Simulation summary

## ZnCo3Fe8O16 [P1, triclinic]
r2SCAN+U with independent particles and r2SCAN+U's gap, where absorption reaches 1 per μm results
remark: by direct transitions alone, 0.45 eV above the indirect gap
absorption onset (α = 1 μm⁻¹): 2.04 eV

## rock-salt strontia [Fm-3m, cubic], temperature: 300
Boltzmann equation in PBEsol results
directionally averaged lattice thermal conductivity κl at 300 K from the phonon BTE with PBEsol force constants: 11.51 W/m-K
smallest principal value of the PBEsol BTE lattice thermal conductivity tensor at 300 K: 11.51 W/m-K
ratio of κph in the most conductive direction to that in the least conductive (300 K, Boltzmann equation, PBEsol): 1.00
phonon ⟨Γ/ω⟩ at 300 K (PBEsol, BTE): 3.27 %
κC/(κP + κC) at T = 300 K (PBEsol phonon BTE): 1.04 %
observed: thermal conductivity = 10 W/(m K) (ceramic, 298 K)

## monoclinic zinc tungstate
r2SCAN results
cell volume per atom: 11.0 Å^3/atom
observed: volume = 11.03 Å³/atom (diffraction)

## RaZr2O5 [C2/m, monoclinic]
r2SCAN results
κL along the highest-κ direction at 300 K (r2SCAN, BTE): 3.06 W/m-K

## SrZnAsF [P4/nmm, tetragonal]
r2SCAN+rVV10 results
incompressibility: 63 GPa

## Cu2HgSiTeS3 [Cm, monoclinic]
r2SCAN results
κL along the highest-κ direction at 300 K (r2SCAN, BTE): 1.10 W/m-K

## nickel subsulphide [R32, rhombohedral]
linear response in r2SCAN results
EPC constant λ: 0.17

## ScTi9N9 [P-1, triclinic]
r2SCAN results
shear modulus μ: 171 GPa
elastic modulus (E): 420 GPa